At the PET-OMat-S (machine-learned potential) level, ZnMg$_3$S$_4$ [R$\bar{3}$m] shows a volume of 18 Å³ per atom. As measured, unstrained ZnS (β, F-43m) has a static permittivity of 8.3. At the GGA-PBE level, zinc-blende ZnS [F-43m] (-1.6% uniaxial strain along [110]) shows a static dielectric constant of 9. At the GGA-PBE level, Ga$_4$Cu$_8$MnSr [I4/mcm] shows a largest spin moment on one atom of 3.370 μB. At the HSE06 level, rhombohedral LaFeO3 [R-3c] shows a theoretical band gap of 3.5 eV. Measurements on CaO (Fm-3m) find a band gap of 6.9 eV (direct, from optical data). At the GW (G₀W₀@PBE) level, rock-salt CaO [Fm-3m] shows a theoretical band gap of 5.9 eV. At the MACE-MPA-0 (machine-learned potential) level, NiPt$_2$Fe [P4/mmm] ((110) biaxial strain, ε = +2%) shows a volume of 14 Å³ per atom. According to PET-OMat-S (machine-learned potential), VCl [Fm$\bar{3}$m] (remark: not the ground state) has a volume of 18 Å³ per atom. According to GGA-PBE, a 2D sheet of TiHfS$_2$Se$_2$ (under an in-plane biaxial strain of +1%) has a theoretical band gap of 0.0 eV. At the PET-OMat-S (machine-learned potential) level, NbTa$_6$C$_7$ [Immm] shows a lowest optical phonon at the zone centre (negative if imaginary) of 82.43 cm⁻¹. According to MACE-MPA-0 (machine-learned potential), HgMn2SSe2 [Imm2] has a bulk modulus of 40 GPa. According to GGA-PBEsol, PbZrSr$_2$O$_6$ [Fm$\bar{3}$m] has a mean electron effective mass of 0.38 electron masses. According to GGA-PBE, CuAgTi$_2$ [P4mm] has a density of states at the Fermi level of 0.615 states/eV per atom, a mean Fermi velocity of 3.761 10⁵ m/s, a shear modulus (Hill average) of 54.59 GPa, a Young's modulus (Hill average) of 142.6 GPa, an elastic constant C11 of 167.4 GPa and an elastic constant C12 of 97.79 GPa. At the GGA-PBE level, ZrHf$_3$O$_8$ [P$\bar{4}$m2] ((110) biaxial strain, ε = +3%) shows a strain normal to the (110) plane of -1.207 %. At the PW91 level, Ca3HfCAs2 [P-6m2] shows a theoretical band gap of 0.0 eV. In experiments on Ta5Si3 (I4/mcm), the formation enthalpy is -334.7 kJ/mol (tetragonal, 298 K). At the PET-OMat-S (machine-learned potential) level, alpha-Ta5Si3 [I4/mcm] shows a formation energy of -0.6 eV per atom. In the lab, PbBaO3 (Imma) shows a volume of 15.44 Å³/atom (diffraction). At the LDA level, PbBaO$_3$ [Imma] shows a volume of 15 Å³ per atom.